First-principles data

formula  symmetry  system  functional  atomic volume [Å^3/atom]  lab value
ordered Ga₀.₇₅Al₀.₂₅N  Amm2, No. 38  P = 1.5 GPa  PET-MAD-S 1.6+D3(BJ) (machine-learned potential)  11.0  -
PtZrS₄  P2/m, No. 10  -  LDA  18.7  -
delafossite InCuO₂  R3̄m, No. 166  -  PET-OMat-S (machine-learned potential)  14.2  volume 13.60 Å³/atom (diffraction)
TiTa  Cmmm  -  CHGNet 0.3.0 (machine-learned potential)  17.6  -
Mo₅WNb  Fmm2, No. 42  ε_[001] = -1.6%, uniaxial  PET-OMAD-S (machine-learned potential)  15.6  -
GeSiCSn  Pmn2₁, No. 31  ε_[001] = -2%, uniaxial  LDA  17.4  -
CoZnF₄  Cmmm, No. 65  -  PET-OMat-S (machine-learned potential)  12.2  -
Ga₂AlLi₂As  P3m1, No. 156  -  PBEsol  17.6  -